Computed values

[HSE06 hybrid DFT] Ta2O5 (C2/m), +1.5% shear strain between [001] and [010]: calculated VBM–CBM gap = 4.72 eV [expt.: unstrained Ta2O5 (phase not stated): band gap 3.9 eV]
[vdW-DF] AgSc2CSn (P4/mmm): N(E) within ~0.2 eV of EF = 0.406 states/eV per atom
[WC] In4NAs3 (P3m1): N(E) within ~0.2 eV of EF = 0.102 states/eV per atom
[GFN1-xTB (tight binding)] Pb4MgSe3Te2 (R-3m): atomic volume = 26.4 Å3/atom
[HSE06+D3] C9H11ClN2O (P-1), under 1 GPa: atomic volume = 9.3 Å3/atom [expt.: C9H11ClN2O (P-1) at ambient pressure: volume 10.41 Å³/atom (293 K, diffraction)]
[PET-MAD-S 1.6 (machine-learned potential)] Cs2AlF6 (P-3m1), at 15 GPa: elastic tensor component C44 = 37.08 GPa, VRH Poisson's ratio = 0.368, longitudinal acoustic velocity (polycrystalline average) = 5.035 km s⁻¹, transverse acoustic velocity vT in polycrystalline form = 2.301 km s⁻¹, ΘD (elastic) = 324.4 K
[r2SCAN meta-GGA] Pd2AuTl (Pm-3m): N(E) within ~0.4 eV of EF = 0.411 states/eV per atom
[GGA-PBEsol] calcium hexafluorosilicate (CaSiF6) (R-3), -2% axial strain in the [0001] direction (remark: doubtful: the pseudopotential, basis or grid may have caused an error): atomic volume = 14.1 Å3/atom
[DFT-LDA] LiAg2 (Fd-3m): formation energy from the elements = -0.07 eV atom⁻¹
[r2SCAN meta-GGA] Pb3ZnS4 (Pmm2): atomic volume = 25.5 Å3/atom
[AM05] Ca4Cu3Zn (Pmm2): atomic volume = 23.3 Å3/atom
[GGA-PBEsol] Mo2Cr3 (I4/mmm): atomic volume = 12.9 Å3/atom
[PBEsol+SOC] Mn4FePtNi4 (P4/m): calculated VBM–CBM gap = 0.00 eV
[vdW-DF2] ZnFeCr3AlSe8 (R3m) (remark: not the ground state): N(E) within ~0.4 eV of EF = 0.367 states/eV per atom, electron spin polarization in an energy window around EF = -15.23 %, maximum local spin moment = 3.070 μ_B
[PET-OMAD-S (machine-learned potential)] Cd5Zn2S6Se (R3m), -2% axial strain in the [0001] direction: E_strain = 2.209 meV atom⁻¹, σ (uniaxial, tension positive) = -1.487 GPa
[r2SCAN meta-GGA] RuPtNi4Si6 (Pmm2): atomic volume = 12.2 Å3/atom
[GGA-PBEsol] Mg2Zr4CN (P-3m1): atomic volume = 18.2 Å3/atom
[r2SCAN+D4] aluminum (Al), +3.38% shear deformation between [001] and [110]: N(E) within ~0.2 eV of EF = 0.344 states/eV per atom, ⟨vF⟩ = 15.40 10⁵ m/s, E_strain = 3.161 meV atom⁻¹, shear component of the stress tensor = 2.312 GPa
[GGA-PBEsol] IrCo4 (C2/m): minimum distance from Co to its nearest neighbors = 2.418 Å, longest Co bond length in the first coordination shell = 2.573 Å
[MACE-MPA-0 (machine-learned potential)] Ba3Au2Zn2P4 (P-3m1): atomic volume = 24.6 Å3/atom
[r2SCAN meta-GGA] Cu2TlAlSe4 (Ama2): E − E(I-42m ordering) = 34.77 meV atom⁻¹
[MACE-MPA-0 (machine-learned potential)] CaZnTi4O8 (Amm2): atomic volume = 10.6 Å3/atom
[TM] magnesium germanium nitride (MgGeN2) (R-3m), +1% uniaxial deformation along [1-100], cell otherwise fixed: E_strain = 1.187 meV atom⁻¹, σ (uniaxial, tension positive) = 4.548 GPa
[HSE06 hybrid DFT] Hf5Cd4Al (P4/mmm), (001) biaxial strain, ε∥ = +1.5%, ε⊥ = 0: calculated VBM–CBM gap = 0.00 eV